Calculated properties

At the r²SCAN level, MnAl₆Ga₂ in P6̄2m, #189 shows an atomic volume of 15 Å3/atom. At the GGA-PBEsol level, PoSe₃ in Im3̄m, #229 (biaxially strained by +2.25% in the (001) plane) shows an atomic volume of 26 Å3/atom. At the MACE-MPA-0 (machine-learned potential) level, Sc₂CoGa₂ in Amm2, #38 shows an atomic volume of 17 Å3/atom. According to HSE, TaCoRu in P6₃/mmc, #194 has an atomic volume of 13 Å3/atom. According to SCAN, full-Heusler TiFe₂Sn has an atomic volume of 13 Å3/atom. As measured, it has a volume of 14.01 Å³/atom (diffraction). According to PET-MAD-S 1.6 (machine-learned potential), RbLiHfF6 in P312 has an atomic volume of 17 Å3/atom. According to MACE-MPA-0 (machine-learned potential), CsMgF₃ in Pm3̄m, #221 has an atomic volume of 15 Å3/atom. According to MACE-MPA-0 (machine-learned potential), Ba2AlBiO6 in Fm-3m has an atomic volume of 14 Å3/atom. According to r²SCAN, Sn₄SiCGe₄ in P1, #1 (P = 4 GPa) has an atomic volume of 23 Å3/atom. At the r²SCAN level, cubic LaTiO₃ in Pm3̄m, #221 shows an atomic volume of 12 Å3/atom. When it is measured, the volume is 12.05 Å³/atom (diffraction). According to r²SCAN, Cs₄Ta₃NbO₁₂ in Im3̄m, #229 has an atomic volume of 14 Å3/atom. According to r2SCAN+D3(BJ), TaPtS₂Se₂ in P2/m, #10 (P = 4 GPa) has an atomic volume of 19 Å3/atom.